Crystal; Symmetry; System; Theory; Remark; Result; experiment
MgPbSe2; P4/mmm; -; PET-OMAD-S (machine-learned potential); -; atomic volume 25 Å^3/atom; -
ordered Mg0.5Zn0.5Se; R-3m; -; MACE-MPA-0 (machine-learned potential); without LO-TO splitting; highest-frequency Γ mode without LO–TO splitting 247 cm-1; -
InGaAlN3; P3m1; -2.4% biaxial strain in the (0001) plane; PBEsol; -; "G_VRH 82.02 GPa; polycrystalline Young's modulus (Hill) 215.8 GPa; elastic stiffness constant C11 332.9 GPa; elastic stiffness constant C12 135.7 GPa; elastic stiffness constant C13 103.2 GPa"; -
CsCl-type YRh; -; -; PET-OMAD-S (machine-learned potential); -; bulk modulus 110 GPa; -
2H-silicon carbide; P6_3mc; P = 1.5 GPa; PBEsol; -; "lattice parameter along the a axis 3.075 angstrom; cell parameter along the c axis 5.046 angstrom; D_calc 3.224 g/cm³; avg. NN distance rNN 1.883 angstrom; smallest first-neighbour distance of silicon 1.883 angstrom; longest Si–X distance (X = first-shell neighbor) 1.896 angstrom"; "SiC (2H wurtzite, P63mc) at ambient pressure: density 3.2 g/cm³ (single crystal, X-ray density, X-ray diffraction); SiC (α, hexagonal, P63mc) at ambient pressure: a = 3.082, c = 5.039 Å"
Al3NP2; P3m1; -; PET-OMAD-S (machine-learned potential); -; atomic volume 17 Å^3/atom; -
ordered Sr0.25Ca0.75; Pm-3m; -; PBE; -; calculated VBM–CBM gap 0.0 eV; -
hexagonal lithium peroxide; P6_3/mmc; -; PBE; -; hole eff. mass (directional harmonic avg.) 3.174 m_e; -
B2 NiZn; -; at the lattice parameters of NiAl; PBEsol; -; "avg. NN distance rNN 2.478 angstrom; average distance from the Zn site to its 8 nearest neighbors 2.478 angstrom"; -
RbAg3Br4; Pm-3m; -; PBE; -; bulk modulus 27 GPa; -
antifluorite rubidium selenide; -; -; r2SCAN; -; "G_VRH 6.71 GPa; polycrystalline Young's modulus (Hill) 17.55 GPa; elastic stiffness constant C11 25.63 GPa; elastic stiffness constant C12 10.07 GPa; elastic stiffness constant C44 6.07 GPa"; -
L12 hafnium trialuminide; -; -; LDA; -; "longitudinal acoustic velocity (polycrystalline average) 5.671 km/s; S-wave velocity of the polycrystalline material 3.309 km/s; Debye temperature ΘD from the average sound velocity 431.0 K"; -
LuCo3B2; P6/mmm; -; PET-OMAD-S (machine-learned potential); -; "elastic stiffness constant C44 120.7 GPa; maximum zone-centre vibrational frequency of the computational cell 698.1 cm-1; polycrystalline Poisson's ratio ν (Hill average) 0.273; longitudinal acoustic velocity (polycrystalline average) 6.083 km/s; S-wave velocity of the polycrystalline material 3.397 km/s; Debye temperature ΘD from the average sound velocity 518.6 K"; Debye temperature 476 K (calorimetric, specific heat)
AlPSe4; I-4; -; AM05; doubtful: it includes the strain energy of another functional's geometry; formation energy -0.4 eV per atom; -
HfTaVC2; R3m; -; LDA (VWN); -; electronic density of states near the Fermi level (within about 0.2 eV) 0.408 states/eV per atom; -
NaTl-type lithium aluminide; -; +1% strain applied along the [110] axis; PBE+D3(BJ); -; atomic volume 15 Å^3/atom; -
gamma-TiAl; P4/mmm; +1.5% biaxial strain in the (001) plane; PBEsol; -; "electronic density of states near the Fermi level (within about 0.2 eV) 0.912 states/eV per atom; average vF 3.699 10⁵ m/s; Drude plasma energy ħω_p averaged over directions 4.832 eV; bare in-plane plasma frequency ωp,ab 5.000 eV; unscreened plasma frequency along c 4.479 eV; mean ρ0 × λ over crystal directions 8.825 10⁻¹⁶ Ω m²"; -
chalcopyrite zinc tin arsenide; I-42d; -; PBE; -; bulk modulus 54 GPa; -
rutile GeO2; P42/mnm; -; PET-MAD-S 1.6 (machine-learned potential); -; atomic volume 9 Å^3/atom; volume 9.26 Å³/atom (diffraction)
stishovite (silica); P4_2/mnm; P = 16 GPa; LDA; -; atomic volume 7 Å^3/atom; SiO2 (P42/mnm) at ambient pressure: volume 7.75 Å³/atom (diffraction)
ordered Ga0.5Al0.5N; R3m; +0.5% strain applied along the [1-100] axis; PBEsol; -; bulk modulus 193 GPa; -
CaMg2As2; P-3m1; (0001) biaxial strain, ε = +1.5%; PBEsol; -; "lattice parameter along the a axis 4.403 angstrom; cell parameter along the c axis 6.975 angstrom; D_calc 3.383 g/cm³; avg. NN distance rNN 2.750 angstrom; smallest first-neighbour distance of arsenic 2.671 angstrom; longest As–X distance (X = first-shell neighbor) 3.068 angstrom"; "unstrained CaMg2As2 (Al2CaSi2 type, P-3m1): density 3.4 g/cm³ (X-ray density); unstrained CaMg2As2 (CaAl2Si2 type, trigonal, P-3m1): a = 4.34, c = 7.13 Å (literature diffraction)"
CaCN2 (calcium cyanamide); R-3m; +1.5% strain applied along the [0001] axis; revPBE; -; calculated VBM–CBM gap 3.9 eV; -
cubic boron arsenide; -; P = 3 GPa; HSE06@PBE; -; calculated VBM–CBM gap 1.8 eV; BAs (zincblende, F-43m) at ambient pressure: band gap 1.83 eV (single crystal, UV-Vis transmission)
TiMo3; P4/mmm; -; r2SCAN; -; "elastic stiffness constant C13 152.0 GPa; elastic stiffness constant C33 381.9 GPa; elastic stiffness constant C44 52.83 GPa; Drude plasma energy ħω_p averaged over directions 7.486 eV; bare in-plane plasma frequency ωp,ab 7.440 eV; unscreened plasma frequency along c 7.577 eV"; -
wurtzite boron nitride; -; -; HSE03; -; calculated VBM–CBM gap 6.3 eV; BN (phase not stated): band gap 5.8 eV (298 K)
K2SrC2O6; R-3m; -; PBEsol; doubtful; hole eff. mass (directional harmonic avg.) 2.507 m_e; -
Ta2VCN2; P3m1; -; PBEsol; -; formation energy -1.0 eV per atom; -
BaRh2P2; I4/mmm; -; r2SCAN; -; atomic volume 20 Å^3/atom; -
Cr3Si-type Nb3Os; -; -; PBEsol; -; "λe-ph 0.548; mean free path of electrons at 300 K 4.640 nm"; -
K4HI3; Pm-3m; -; PBEsol; -; "D_calc 2.759 g/cm³; avg. NN distance rNN 3.434 angstrom; lattice parameter along the a axis 6.867 angstrom; average distance from I to its 6 nearest neighbors 3.434 angstrom; average distance from H to its 6 nearest neighbors 3.434 angstrom"; -
hexagonal hafnium diboride; -; P = 10 GPa; r2SCAN; -; "wavenumber of the lowest-lying optical phonon at the Brillouin zone centre (negative if imaginary) 470.0 cm-1; phonon-limited basal-plane resistivity at 300 K 4.077 micro-ohm cm; c-axis resistivity due to electron-phonon scattering at 300 K 4.966 micro-ohm cm; λe-ph 0.126; mean free path of electrons at 300 K 52.02 nm"; HfB2 (P6/mmm) at ambient pressure: resistivity 11 μΩ cm